{"formula": "C10H8Br2Fe", "sg": "P21", "xc": "r2SCAN+D3(BJ)", "remark": "without LO-TO splitting", "highest zone-center phonon frequency [cm⁻¹]": 3248, "experiment": "highest zone-centre phonon = 3110 cm⁻¹ (powder, 295 K, FTIR in KBr pellet)"}
{"formula": "Mo2IrCo2Pt3", "sg": "Pmm2", "xc": "PET-OMat-S (machine-learned potential)", "remark": "without LO-TO splitting", "highest zone-center phonon frequency [cm⁻¹]": 231}
{"formula": "Co5SnAs2", "sg": "Immm", "xc": "MACE-MPA-0 (machine-learned potential)", "remark": "without LO-TO splitting", "highest zone-center phonon frequency [cm⁻¹]": 271}
{"formula": "ReMoPBi3", "sg": "Cm", "xc": "MACE-MPA-0 (machine-learned potential)", "remark": "without LO-TO splitting", "highest zone-center phonon frequency [cm⁻¹]": 268}
{"formula": "ZrTi5AlP2", "sg": "Amm2", "xc": "PET-OMAD-S (machine-learned potential)", "remark": "without LO-TO splitting", "highest zone-center phonon frequency [cm⁻¹]": 457}
{"formula": "InPS2Se2", "sg": "P1", "xc": "DFT-PBEsol", "remark": "without LO-TO splitting", "highest zone-center phonon frequency [cm⁻¹]": 520}
{"formula": "Zr4Ti2WBi", "sg": "Amm2", "xc": "DFT-PBEsol", "remark": "without LO-TO splitting", "highest zone-center phonon frequency [cm⁻¹]": 228}
{"formula": "Ba2PtPdSi4", "sg": "Amm2", "xc": "MACE-MPA-0 (machine-learned potential)", "remark": "without LO-TO splitting", "highest zone-center phonon frequency [cm⁻¹]": 289}
{"formula": "V2Co3", "sg": "Cmcm", "xc": "DFT-PBEsol", "remark": "without LO-TO splitting", "highest zone-center phonon frequency [cm⁻¹]": 287}
{"formula": "C8H32N4O16P4", "sg": "I-4", "case": "at a pressure of 4 GPa", "xc": "SevenNet-l3i5+D3(BJ) (machine-learned potential)", "remark": "without LO-TO splitting", "highest zone-center phonon frequency [cm⁻¹]": 3274}
{"formula": "CoCuSn6", "sg": "R-3", "xc": "DFT-HSE06", "remark": "without LO-TO splitting", "highest zone-center phonon frequency [cm⁻¹]": 252}
{"formula": "alpha-cristobalite GeO2", "sg": "P41212", "xc": "DFT-PBEsol", "remark": "without LO-TO splitting", "highest zone-center phonon frequency [cm⁻¹]": 908, "experiment": "GeO2 (rutile, P42/mnm): highest zone-centre phonon = 870 cm⁻¹ (single crystal, nonpolarized backscattering Raman)"}
{"formula": "V9Mo4", "sg": "R-3m", "xc": "DFT-PBEsol", "remark": "without LO-TO splitting", "highest zone-center phonon frequency [cm⁻¹]": 403}
{"formula": "Hf2Mn", "sg": "I4/mmm", "xc": "DFT-PBEsol", "remark": "without LO-TO splitting", "highest zone-center phonon frequency [cm⁻¹]": 186}
{"formula": "AgFeSnSe4", "sg": "Imma", "xc": "PET-OMat-S (machine-learned potential)", "remark": "without LO-TO splitting", "highest zone-center phonon frequency [cm⁻¹]": 246}
{"formula": "RbZn4As3", "sg": "P4/mmm", "case": "+1% biaxial strain in the (001) plane", "xc": "DFT-r2SCAN", "remark": "without LO-TO splitting", "highest zone-center phonon frequency [cm⁻¹]": 228}
{"formula": "C6Cl2N2S4", "sg": "P21/c", "case": "at 6 GPa", "xc": "r2SCAN+D3(BJ)", "remark": "without LO-TO splitting", "highest zone-center phonon frequency [cm⁻¹]": 1590}
{"formula": "LaLuAl2O6", "sg": "R32", "xc": "DFT-PBEsol", "remark": "without LO-TO splitting", "highest zone-center phonon frequency [cm⁻¹]": 754}
{"formula": "Ti4Cu3", "sg": "I4/mmm", "xc": "EAM (force field)", "remark": "without LO-TO splitting", "highest zone-center phonon frequency [cm⁻¹]": 275}
{"formula": "C2N2O6S2", "sg": "C2/c", "case": "at a pressure of 3 GPa", "xc": "r2SCAN+D3(BJ)", "remark": "without LO-TO splitting", "highest zone-center phonon frequency [cm⁻¹]": 1731}
{"formula": "BiAsSe3", "sg": "R3m", "xc": "rVV10", "remark": "without LO-TO splitting", "highest zone-center phonon frequency [cm⁻¹]": 199}
{"formula": "BaAl4Se7", "sg": "C2/c", "xc": "MACE-MPA-0 (machine-learned potential)", "remark": "without LO-TO splitting", "highest zone-center phonon frequency [cm⁻¹]": 397}
{"formula": "CS2", "sg": "P42/mnm", "xc": "rVV10", "remark": "without LO-TO splitting", "highest zone-center phonon frequency [cm⁻¹]": 1478, "experiment": "CS2 (Cmce): highest zone-centre phonon = 1530 cm⁻¹ (ATR infrared)"}
{"formula": "SrY4Ag5", "sg": "P4/mmm", "xc": "PET-OMat-S (machine-learned potential)", "remark": "without LO-TO splitting", "highest zone-center phonon frequency [cm⁻¹]": 143}
{"formula": "La4AgS7", "sg": "C2/m", "xc": "SevenNet-0 (machine-learned potential)", "remark": "without LO-TO splitting", "highest zone-center phonon frequency [cm⁻¹]": 286}
{"formula": "LaFI2", "sg": "P6_3/mmc", "xc": "SevenNet-l3i5+D3(BJ) (machine-learned potential)", "remark": "without LO-TO splitting", "highest zone-center phonon frequency [cm⁻¹]": 239}
{"formula": "MnZnSc4Se8", "sg": "F-43m", "xc": "PET-OMat-S (machine-learned potential)", "remark": "without LO-TO splitting", "highest zone-center phonon frequency [cm⁻¹]": 290}
{"formula": "Ca2MgCo2", "sg": "Immm", "xc": "DFT-HSE06", "remark": "doubtful: the run may have ended in a false, metastable or unconverged electronic or spin state; without LO-TO splitting", "highest zone-center phonon frequency [cm⁻¹]": 241}
{"formula": "monoclinic ferrocene (C10H10Fe)", "case": "at a pressure of 3 GPa", "xc": "HSE06+D3(BJ)", "remark": "without LO-TO splitting", "highest zone-center phonon frequency [cm⁻¹]": 3318, "experiment": "C10H10Fe (P21/c) at ambient pressure: highest zone-centre phonon = 3105 cm⁻¹ (powder, 295 K, FTIR in KBr pellet)"}
{"formula": "NiAg8", "sg": "I4/mmm", "xc": "EAM (force field)", "remark": "without LO-TO splitting", "highest zone-center phonon frequency [cm⁻¹]": 165}
{"formula": "ScPTe", "sg": "P4/nmm", "xc": "PET-OMAD-S (machine-learned potential)", "remark": "without LO-TO splitting", "highest zone-center phonon frequency [cm⁻¹]": 315}
{"formula": "Mn5Co", "sg": "Pmmm", "xc": "MEAM (force field)", "remark": "without LO-TO splitting", "highest zone-center phonon frequency [cm⁻¹]": 248}